Computed values

1. orthorhombic niobium tetraiodide (space group Cmc2_1, orthorhombic): r2SCAN+rVV10 D_calc 5.46 g cm⁻³, ΔE vs. competing phases 7 meV atom⁻¹, atomization energy per atom 3.08 eV/atom; vs expt.: density 5.6 g/cm³
2. CsNaSrI4 (space group Imma): r2SCAN cell volume per atom 51.9 Å³/atom
3. tetragonal KNi4Be2As2 (space group P4/mmm, tetragonal): r2SCAN bulk elastic modulus 71 GPa
4. AcCl2F (space group C2/m): optB86b-vdW D_calc 5.66 g cm⁻³, ΔE vs. competing phases 29 meV atom⁻¹
5. cubic barium indium niobate (space group Fm-3m, cubic): r2SCAN enthalpy of formation -2.90 eV/atom
6. orthorhombic Li2MnO2 (space group Fdd2, orthorhombic): r2SCAN magnetization M 0.00 Bohr magnetons per atom
7. tetragonal Tl3BaCl5 (space group I4/mmm, tetragonal): an optimally tuned hybrid with spin-orbit coupling theoretical VBM–CBM gap 4.49 eV
8. hexagonal ScIrSi (space group P-62m, hexagonal): r2SCAN theoretical VBM–CBM gap 0.00 eV
9. cubic ZrMnCoIr (space group F-43m, cubic): r2SCAN D_calc 10.73 g cm⁻³, atomization energy per atom 5.74 eV/atom, DOS(EF) 0.31 per eV per atom
10. RaYCuSe3 (space group Cmcm): HSE06 theoretical VBM–CBM gap 1.87 eV
11. rhombohedral lead sulfide (space group R3, rhombohedral): PBE cell volume per atom 47.4 Å³/atom; vs expt.: PbS (Fm-3m): volume 26.15 Å³/atom (diffraction)
12. rhombohedral BaThAs2 (space group R-3m, rhombohedral): HSE06 theoretical min. direct gap 0.95 eV
13. trigonal CuCrTeSe (space group P3m1, trigonal): r2SCAN+rVV10 D_calc 6.91 g cm⁻³, ΔE vs. competing phases 134 meV atom⁻¹, atomization energy per atom 3.62 eV/atom, DOS(EF) 0.18 per eV per atom
14. tetragonal Li5Mn3P4 (space group I-42m, tetragonal): r2SCAN cell volume per atom 16.2 Å³/atom
15. orthorhombic BaPbSi2O6 (space group Cmcm, orthorhombic): HSE06 theoretical min. direct gap 5.61 eV
16. monoclinic Cs3FeS5 (space group C2/m, monoclinic): r2SCAN+rVV10 enthalpy of formation -1.02 eV/atom
17. orthorhombic La3Au4Si4 (space group Immm, orthorhombic): r2SCAN, quasi-harmonic to first order αV/3 at room temperature (r2SCAN) 12.1 ppm/°C, mean αL (r²SCAN, 300–1000 K) 12.6 ppm/°C, average Grüneisen parameter at room temperature (r2SCAN) 2.02, constant-volume thermal pressure coefficient at room temperature from the r2SCAN functional 3.67 MPa/K
18. tetragonal AgCa2YSe4 (space group P4/mmm, tetragonal): PBEsol enthalpy of formation -1.56 eV/atom
19. orthorhombic yttrium bromide (space group Fddd, orthorhombic): r2SCAN+D4 magnetization M 0.00 Bohr magnetons per atom
20. monoclinic AgNiRuO4 (space group P2/m, monoclinic): r2SCAN+U enthalpy of formation -0.96 eV/atom
21. delafossite AgTaN2 (space group R-3m, rhombohedral): r2SCAN+rVV10 enthalpy of formation -0.66 eV/atom
22. trigonal Co2AlSi2 (space group P3m1, trigonal), double counting: fixed, kelvin: 600: PBEsol+DMFT at 600 K with a fixed double counting magnetic-ion PDOS normalized to the total DOS at the poorer DMFT gap edge (0 when the gap is absent or determined by a wide band) 0.0 %
23. orthorhombic CaPt2B2 (space group Fddd, orthorhombic): PBE D_calc 9.57 g cm⁻³, ΔE vs. competing phases 135 meV atom⁻¹, atomization energy per atom 5.63 eV/atom, DOS(EF) 0.42 per eV per atom
24. RbSi2As2 (space group C2/m): r2SCAN D_calc 3.74 g cm⁻³, atomization energy per atom 3.52 eV/atom
25. tetragonal ScTi2VZn2 (space group P4/mmm, tetragonal): PBE magnetization M 0.00 Bohr magnetons per atom
26. triclinic GaAsO3 (space group P-1, triclinic): HSE06 theoretical VBM–CBM gap 4.90 eV
27. orthorhombic Sm3O4I (space group Cmcm, orthorhombic): PBE cell volume per atom 19.6 Å³/atom
28. tetragonal BaLa2Mo2O3N4 (space group I4/mmm, tetragonal): r2SCAN+rVV10 enthalpy of formation -1.99 eV/atom
29. orthorhombic W2CoBeSi2 (space group Ama2, orthorhombic): r2SCAN cell volume per atom 11.7 Å³/atom
30. triclinic Li4Cr2H13 (space group P1, triclinic): r2SCAN enthalpy of formation -0.15 eV/atom
31. triclinic Si4H9Cl5 (space group P1, triclinic): r2SCAN+D4 enthalpy of formation -0.40 eV/atom
32. orthorhombic Li2FeO3 (space group Immm, orthorhombic): r2SCAN+U magnetization M 0.00 Bohr magnetons per atom